Computed values

SnHfO$_{4}$ (Cmmm, orthorhombic), +2% biaxial strain in the (001) plane
functional: DFT-LDA
computed VBM–CBM gap: 2.26 eV

PdCaOS (Pmmm, orthorhombic)
functional: rSCAN
electronic density of states near the Fermi level (within about 0.2 eV): 0.511 states/eV per atom
average v$_{F}$: 3.003 10⁵ m/s

MoAl2 (I4/mmm)
functional: r2SCAN meta-GGA
remark: without LO-TO splitting
ω$_{max}$(Γ): 316 cm-1

Ni$_{3}$Co$_{3}$Sb$_{2}$ (P4mm, tetragonal)
functional: DFT-LDA
electronic density of states near the Fermi level (within about 0.2 eV): 0.860 states/eV per atom
near-E$_{F}$ spin polarization: -10.74 %
maximum local spin moment: 0.286 μB

TiHfSr$_{2}$O$_{6}$ (Amm2, orthorhombic), +2% biaxial strain in the (001) plane
functional: DFT (PBEsol)
remark: doubtful
average electron effective mass: 2.27 m₀

PbSi$_{5}$C$_{6}$ (P3m1, trigonal)
functional: DFT (PBE)
lattice constant a: 3.195 Å
lattice parameter c: 15.88 Å
density ρ: 4.964 g/cm³
mean NN distance: 1.912 Å
smallest first-neighbour distance of lead: 2.139 Å
longest Pb bond length in the first coordination shell: 2.315 Å

Co$_{5}$Y (P6/mmm, hexagonal), -1% biaxial strain in the (10-10) plane
functional: DFT (PBE)
lattice parameter c: 3.905 Å
density ρ: 7.795 g/cm³
mean NN distance: 2.480 Å
smallest first-neighbour distance of yttrium: 2.833 Å
longest Y bond length in the first coordination shell: 3.149 Å
(10$\bar{1}$0) out-of-plane strain: 1.128 %
lab value: unstrained Co5Y (CaCu5-type hexagonal, P6/mmm): a = 4.945, c = 3.968 Å (powder, 290 K, neutron diffraction); unstrained Co5Y (hexagonal, P6/mmm): density 7.69 g/cm³

Hf2ZrTiO8 (Cm), at 4 GPa
functional: r2SCAN meta-GGA
computed lowest direct bandgap: 3.602 eV

ordered Si$_{0.5}$Ge$_{0.5}$ (Cm, monoclinic), +2.4% uniaxial strain along [010], other dimensions held
functional: DFT-LDA
average electron effective mass: 0.28 m₀

ordered W$_{0.5}$Mo$_{0.5}$Te$_{2}$ (P$\bar{6}$m2, hexagonal), +0.5% biaxial strain in the (0001) plane
functional: optB88-vdW
computed VBM–CBM gap: 0.68 eV

Be3CdS3Se (R3m)
functional: DFT (PBEsol)
stiffness matrix element C13: 42.64 GPa
stiffness matrix element C33: 188.1 GPa
stiffness matrix element C44: 32.11 GPa
ν$_{H}$: 0.278
longitudinal wave speed c$_{L}$ in a polycrystal: 5.887 km/s
S-wave velocity of the polycrystalline material: 3.267 km/s

β-tin nitride (P6$_{3}$/m, hexagonal), +2% biaxial strain in the (0001) plane
functional: DFT (PBEsol)
strain-induced change in total energy: 8.565 meV atom⁻¹
mean in-plane stress σ$_{∥}$ (positive = tensile): 4.087 GPa

Fe$_{2}$BiScO$_{6}$ (R3, rhombohedral)
functional: r2SCAN+rVV10
DOS at E$_{F}$: 0.679 states/eV per atom
near-E$_{F}$ spin polarization: -24.23 %
maximum local spin moment: 3.825 μB

zinc metavanadate (C2, monoclinic), +1% uniaxial strain along [001]
functional: DFT (PBEsol)
computed VBM–CBM gap: 2.52 eV
lab value: ZnV2O6 (C2): optical gap 2.09 eV (from a Tauc plot for an indirect gap, at an unstated temperature, by diffuse reflectance, on a powder)

Ba3Hf3Al2As2 (P-4m2)
functional: SevenNet-l3i5 (machine-learned potential)
cell volume per atom: 37.7 A^3/atom

Mg4CdZnO6 (P-3m1)
functional: DFT (PBE)
direction-averaged hole mass m$_{h}$ (harmonic mean): 1.351 m₀

W$_{3}$TaS$_{6}$Te$_{2}$ (P3m1, trigonal), +0.75% uniaxial strain along [1-100]
functional: PBE+D3(BJ)
strain-induced change in total energy: 0.432 meV atom⁻¹
longitudinal stress in uniaxial tension (+) or compression (−): 0.870 GPa

Ga$_{3}$In$_{2}$AlN$_{6}$ (Cm, monoclinic), +1.5% uniaxial strain along [100]
functional: PET-OMAD-S (machine-learned potential)
cell volume per atom: 12.6 A^3/atom

Sn$_{2}$PbC$_{3}$ (P3m1, trigonal), -2% uniaxial strain along [0001]
functional: DFT (PBEsol)
lattice constant a: 3.619 Å
lattice parameter c: 8.667 Å
density ρ: 8.121 g/cm³
mean NN distance: 2.171 Å
smallest first-neighbour distance of lead: 2.228 Å
longest Pb bond length in the first coordination shell: 2.258 Å

SnGeSSe (Pmc21), +1% uniaxial strain along [001]
functional: DFT-LDA
cell volume per atom: 22.5 A^3/atom

Ni$_{2}$CoCu (F$\bar{4}$3m, cubic)
functional: SevenNet-l3i5 (machine-learned potential)
wavenumber of the lowest-lying optical phonon at the Brillouin zone centre (negative if imaginary): 167.3 cm-1

PdPt2NiSi4 (Pm), at 8 GPa
functional: DFT (PBEsol)
electronic density of states near the Fermi level (within about 0.2 eV): 0.254 states/eV per atom

FeCrNb$_{2}$ (P4/mmm, tetragonal)
functional: DFT (PBEsol)
remark: doubtful
maximum local spin moment: 0.554 μB

hexagonal close-packed platinum, +4.5% biaxial strain in the (0001) plane, other dimensions held
functional: LAK
computed VBM–CBM gap: 0.00 eV
lab value: unstrained Pt (phase not stated): band gap 0 eV (a metal, no gap)

ordered Sn$_{0.5}$Ge$_{0.5}$Se, two-dimensional crystal, +3.2% uniaxial strain in its plane, at right angles to a shortest lattice vector
functional: DFT (PBEsol)
wavenumber of the lowest-lying optical phonon at the Brillouin zone centre (negative if imaginary): 59.88 cm-1

AlTi$_{2}$N MAX phase, +1% biaxial strain in the (10-10) plane
functional: DFT (PBE)
electronic density of states near the Fermi level (within about 0.2 eV): 0.476 states/eV per atom

CoPd2Ni (P2/m)
functional: r2SCAN meta-GGA
computed VBM–CBM gap: 0.00 eV

NiMo (Pm-3m), on the lattice of NiFe
functional: vdW-DF-cx
electronic density of states near the Fermi level (within about 0.2 eV): 1.280 states/eV per atom
average v$_{F}$: 3.932 10⁵ m/s
maximum local spin moment: 0.000 μB

face-centered cubic palladium
functional: SevenNet-l3i5 (machine-learned potential)
VRH shear modulus G: 53.12 GPa
VRH-averaged elastic modulus E: 144.0 GPa
stiffness matrix element C11: 204.0 GPa
stiffness matrix element C12: 147.3 GPa
stiffness matrix element C44: 80.80 GPa
ν$_{H}$: 0.356
lab value: shear modulus 50 GPa (fcc, 298 K, annealed), Young's modulus 123 GPa (polycrystal, conventional grain size), C11 227.1 GPa (single crystal, 300 K), C12 176.1 GPa (0 K, low-temperature limit), C44 71.7 GPa (at room temperature, on a single crystal), Poisson's ratio 0.39 (polycrystal, 295 K)

Pb$_{4}$C$_{3}$Ge (P$\bar{4}$3m, cubic), +0.75% uniaxial strain along [110]
functional: DFT (PBE)
density ρ: 8.694 g/cm³
mean NN distance: 2.414 Å
smallest first-neighbour distance of germanium: 2.615 Å
longest Ge bond length in the first coordination shell: 2.618 Å
average strain perpendicular to the loading direction: -0.200 %

AlInS$_{3}$ (Cm, monoclinic)
functional: PBE+D3(BJ)
low-frequency dielectric constant: 20.4

ordered Ta$_{0.5}$Nb$_{0.5}$Ru (P4/mmm, tetragonal), -0.8% biaxial strain in the (001) plane
functional: optB88-vdW
cell volume per atom: 16.0 A^3/atom